ZnOsNa2C6N6 (space group Fm-3m) / DD-r2SCANH / calculated band gap Eg: 5.2 eV
Mo2WSe2Te4 (space group P-6m2) / DD-PBE0 / calculated band gap Eg: 0.8 eV
double perovskite TaLa2NaO6 / PBEsol / calculated band gap Eg: 4.0 eV
ordered Ge0.25Si0.75 (space group I-42d), -3% [100] uniaxial strain / PBEsol (remark: doubtful: the gap is so narrow that the bands may be crossed or inverted) / calculated band gap Eg: 0.0 eV
TaSc3O (space group Pm-3m) / HSE06 / calculated band gap Eg: 0.0 eV
SnNbS2Se2 (space group P-3m1), ε_biax = +1.2% in the (0001) plane / HSE06+D3(BJ) / calculated band gap Eg: 0.0 eV
K2CdSnS3Se (space group Cm) / r2SCAN+D3(BJ) / calculated band gap Eg: 1.7 eV
KMgBi (space group P4/nmm), at 8 GPa / RS-DDH / calculated band gap Eg: 1.9 eV [experiment: KMgBi (P4/nmm) at ambient pressure: band gap 0.02 eV (single crystal, 5.2 K, scanning tunnelling spectroscopy)]
layered perovskite MgRb2F4 / HSEsol / calculated band gap Eg: 8.5 eV
Ga2CoRh3 (space group P2/m) / HISS / calculated band gap Eg: 0.0 eV
Hf2TaSe3Te3 (space group P3m1) / r2SCAN+D3(BJ) / calculated band gap Eg: 0.0 eV
GaAg2Pd2 (space group Fmmm) / PBEsol / calculated band gap Eg: 0.0 eV
ordered Hf0.5Zr0.5O2 (space group P-4m2), external pressure of 5 GPa / HSE06 / calculated band gap Eg: 5.7 eV
Pb4ZnS3Se2 (space group I4mm) / HSE06 / calculated band gap Eg: 0.9 eV
ordered Mg1.5Zn0.5In (space group P4/mmm) / HSE06 / calculated band gap Eg: 0.0 eV
Ba2Zn3 (space group Immm), on the lattice of Ca2Zn3 / r²SCAN / calculated band gap Eg: 0.0 eV